Computed values

Pb6S3SeTe2 (space group P2/m, #10), (110) face, thickness t = 3.8 Å by PBE0@PBE => theoretical smallest direct gap 1.681 eV
Hg2MgS2Se (space group I-4m2) by HSE03 => theoretical smallest direct gap 0.965 eV
half-Heusler TiPtGe by DFT-LDA => theoretical smallest direct gap 1.770 eV
In3Ga3Se5Te (space group Cm, #8), nanosheet, 1-layer by PBE0@PBE => theoretical smallest direct gap 3.144 eV
CaPbB4C4 (space group I422, #97) by HSE06@PBE => theoretical smallest direct gap 1.679 eV
1T-HfSe2, nanosheet, 3 layers thick by HSE06@PBE => theoretical smallest direct gap 2.339 eV [expt.: bulk HfSe2 (1T, P-3m1): smallest direct gap 2.02 eV (reflectivity)]
BiSbSe3 (space group R3m, #160), nanosheet, 2 layers thick by HSE06+D3(BJ) => theoretical smallest direct gap 0.735 eV
InAl2P3 (space group P3m1, #156), (11-20) face, thickness t = 4.0 Å by HSE06@PBE => theoretical smallest direct gap 2.992 eV
m-HfO2, (010) face, thickness t = 7.8 Å by HSE06 hybrid DFT => theoretical smallest direct gap 3.004 eV [expt.: bulk HfO2 (monoclinic, P21/c): smallest direct gap 5.61 eV (powder, 300 K, diffuse reflectance)]
CdP2SnS6 (space group R-3), sheet, 2 layers by r2SCAN meta-GGA => theoretical smallest direct gap 2.024 eV
alpha-SnSe (space group Pnma), sheet, 4 layers by HSE06@PBE => theoretical smallest direct gap 1.331 eV [expt.: bulk SnSe (orthorhombic layered Pmcn, Pnma): smallest direct gap 1.05 eV (300 K, polarised white-light reflection/transmission)]
zinc-blende GaAs (space group F-43m), (110) surface, 6.0 Å film by revTPSS => theoretical smallest direct gap 0.908 eV [expt.: bulk GaAs (sphalerite, F-43m): band gap 1.42 eV (298 K)]
1T-HfS2, nanosheet, 5 layers thick by DFT-LDA => theoretical smallest direct gap 1.688 eV
rhombohedral Bi2Se3 (space group R-3m), sheet, 3 layers by HSE06@PBE => theoretical smallest direct gap 0.870 eV [expt.: Bi2Se3 (tetradymite-type, 6 quintuple layers, R-3m): optical gap 0.5 eV (few layers, film, 6 layers, optical absorption)]
Ga4PAsSb2 (space group Cm) by HSE06@PBE => theoretical smallest direct gap 0.901 eV
Pb2CdS2Se (space group P-3m1, #164), (10-10) face, thickness t = 10.7 Å by PW91 => theoretical smallest direct gap 0.871 eV